DFT results

Within PET-MAD-S 1.6+D3(BJ) (machine-learned potential), nitrogen (N) (space group P-1) (at 2 GPa) (remark: doubtful: it relaxed to a cell whose proportions differ from the given one's by over 8%) is found to have a V/N of 16.5 Å³/atom.
Zr2Se (space group P6_3/mmc) was studied in optPBE-vdW, where its V/N equals 22.2 Å³/atom. When Zr2Se (Pnnm) is measured, the volume is 19.98 Å³/atom (diffraction).
orthorhombic lanthanum scandate (space group Pnma) was studied in HSE06 hybrid DFT, where its V/N equals 13.3 Å³/atom. Measurements on LaScO3 (Pnma) find a volume of 13.31 Å³/atom (diffraction).
Within GGA-PBEsol, BaSnTe2 (space group R-3m) is found to have a V/N of 36.6 Å³/atom.
Within DFT-LDA, ordered Mg0.5Cd0.5S (space group R3m) is found to have a V/N of 23.0 Å³/atom.
RbK2LaBr6 (space group R3) was studied in optB88-vdW, where its V/N equals 40.5 Å³/atom.
Within rVV10, Nb3WS8 (space group C2/m) is found to have a V/N of 19.4 Å³/atom.
NbVIr2 (space group P4/mmm) was studied in GGA-PBEsol, where its V/N equals 14.5 Å³/atom.